Task: estimate the MACE-MPA-0 (machine-learned potential) result for Zr2Ir3Pt3B2 [P4mm] (remark: doubtful: it relaxed to a cell whose proportions differ from the given one's by over 8%; without LO-TO splitting).
Answer: highest Γ-point phonon frequency 617 cm^-1

Task: estimate the GGA-PBEsol result for stannite-type CuZn2GaS4 (-1% uniaxial strain along [001]) (remark: without LO-TO splitting).
Answer: highest Γ-point phonon frequency 352 cm^-1

Q: What does GFN1-xTB (tight binding) give for In3P2As [Cc, monoclinic] (remark: without LO-TO splitting)?
A: The highest Γ-point phonon frequency is 342 cm^-1.

Q: What does GGA-PBE give for H4AsF [P63mc, hexagonal] (remark: without LO-TO splitting)?
A: The highest Γ-point phonon frequency is 3277 cm^-1.

In the lab, SiO2 (P41212) shows a highest zone-centre phonon of 1196 cm⁻¹ (powder, infrared spectroscopy).
Task: estimate the GGA-PBE result for low cristobalite (silica) (remark: without LO-TO splitting).
Answer: highest Γ-point phonon frequency 1129 cm^-1

Q: What does EAM (force field) give for CoCu intermetallic [Pm-3m, cubic] (remark: without LO-TO splitting)?
A: The highest Γ-point phonon frequency is 260 cm^-1.

Task: estimate the PET-MAD-S 1.6 (machine-learned potential) result for Ca4InBi intermetallic [P4mm, tetragonal] (remark: without LO-TO splitting).
Answer: highest Γ-point phonon frequency 213 cm^-1

Q: What does PW91 give for a 2D slab of hafnium ditelluride (+3% biaxial strain in its plane) (remark: without LO-TO splitting)?
A: The highest Γ-point phonon frequency is 167 cm^-1.

Q: What does MACE-MPA-0 (machine-learned potential) give for MgZnO2 [R3m] (+1% biaxial strain in the (0001) plane) (remark: without LO-TO splitting)?
A: The highest Γ-point phonon frequency is 507 cm^-1.

Task: estimate the MACE-MPA-0 (machine-learned potential) result for HfZrGe2O8 [I-4, tetragonal] (remark: without LO-TO splitting).
Answer: highest Γ-point phonon frequency 729 cm^-1

Task: estimate the GGA-PBEsol result for SnPI [Cm] (remark: without LO-TO splitting).
Answer: highest Γ-point phonon frequency 329 cm^-1

Task: estimate the PET-MAD-S 1.6 (machine-learned potential) result for Pb2HfTiO6 (lead hafnium titanium oxide) [Pmm2, orthorhombic] (+1% biaxial strain in the (001) plane) (remark: without LO-TO splitting).
Answer: highest Γ-point phonon frequency 698 cm^-1

Experiment gives Cs2LiInCl6 (R-3m) a highest zone-centre phonon of 321 cm⁻¹ (powder, Raman).
Task: estimate the r²SCAN result for Cs2LiInCl6 [Fm-3m] (remark: without LO-TO splitting).
Answer: highest Γ-point phonon frequency 283 cm^-1

Task: estimate the revPBE result for inverse perovskite Sc3AlC (remark: without LO-TO splitting).
Answer: highest Γ-point phonon frequency 445 cm^-1

Experiment gives MoSSe (Janus 2H-type monolayer, P3m1) a highest zone-centre phonon of 444 cm⁻¹ (monolayer, 10 K, Raman).
Task: estimate the GFN1-xTB (tight binding) result for MoSSe [P-6m2, hexagonal] (remark: doubtful: it relaxed to a cell whose proportions differ from the given one's by over 8%; without LO-TO splitting).
Answer: highest Γ-point phonon frequency 390 cm^-1

Task: estimate the GGA-PBEsol result for ordered AlP0.6As0.4 [I-4m2, tetragonal] (-2.25% biaxial strain in the (110) plane) (remark: without LO-TO splitting).
Answer: highest Γ-point phonon frequency 456 cm^-1

In the lab, unstrained InS (Pnnm) shows a highest zone-centre phonon of 317.6 cm⁻¹ (single crystal, 300 K, Raman scattering).
Q: What does PBE+D3(BJ) give for indium monosulfide [P63/mmc, hexagonal] (on the lattice of InSe) (remark: without LO-TO splitting)?
A: The highest Γ-point phonon frequency is 260 cm^-1.

Task: estimate the GGA-PBEsol result for ordered Cs0.5Li0.5Te [P63/mmc, hexagonal] (at 1.5 GPa) (remark: without LO-TO splitting).
Answer: highest Γ-point phonon frequency 211 cm^-1

Task: estimate the PET-MAD-S 1.6 (machine-learned potential) result for ordered In0.5Ga0.5N [Pmc21, orthorhombic] (+1.5% uniaxial strain along [010]) (remark: without LO-TO splitting).
Answer: highest Γ-point phonon frequency 654 cm^-1

Experimentally, As (R-3m) has a highest zone-centre phonon of 256 cm⁻¹ (at room temperature, by Raman spectroscopy, on a single crystal).
Q: What does PBE+D4 give for gray As [R-3m] (-2.4% uniaxial strain along [1-100]) (remark: without LO-TO splitting)?
A: The highest Γ-point phonon frequency is 242 cm^-1.

Q: What does PET-OMAD-S (machine-learned potential) give for AlZrCN [P4/mmm, tetragonal] (+1.5% biaxial strain in the (001) plane, other dimensions held) (remark: without LO-TO splitting)?
A: The highest Γ-point phonon frequency is 570 cm^-1.

In the lab, Si0.5Ge0.5 (diamond-type random alloy, Fd-3m) shows a highest zone-centre phonon of 490 cm⁻¹ (film, 300 K, Raman scattering).
Task: estimate the PET-OMAD-S (machine-learned potential) result for ordered Si0.5Ge0.5 [P3m1, trigonal] (at 1 GPa) (remark: without LO-TO splitting).
Answer: highest Γ-point phonon frequency 481 cm^-1

Q: What does r²SCAN give for Ga2NP [P3m1, trigonal] (+2.4% uniaxial strain along [0001]) (remark: without LO-TO splitting)?
A: The highest Γ-point phonon frequency is 552 cm^-1.

Q: What does SevenNet-l3i5 (machine-learned potential) give for Sn2ZrTiO6 [P4/mmm] (remark: without LO-TO splitting)?
A: The highest Γ-point phonon frequency is 756 cm^-1.